DFT results

According to r2SCAN, BaAg2Ga3 (P6/mmm) has a volume of 21 Å³ per atom.

According to PBEsol, monoclinic Ba₅SrSO₅ (Cm) has a volume of 22 Å³ per atom.

According to PBEsol, monoclinic diindium trisulfide (Cc) has a volume of 25 Å³ per atom. Measurements on In2S3 (R-3c) find a volume of 21.83 Å³/atom (diffraction).

According to HSE06, trigonal ZnGeTe (P3m1) has a volume of 23 Å³ per atom.

At the optPBE-vdW level, RbCdSbBr2Cl4 (C2) shows a volume of 34 Å³ per atom.

According to r2SCAN+SOC, tetragonal AgCu₅ (P4/mmm) has a volume of 12 Å³ per atom.

According to PBEsol, tetragonal Y₄Co₂Ni₆SiGe₇ (I-42m) has a volume of 15 Å³ per atom.

At the PET-MAD-S 1.6+D3(BJ) (machine-learned potential) level, tetragonal CaIn₂Te₄ (I422) shows a volume of 33 Å³ per atom.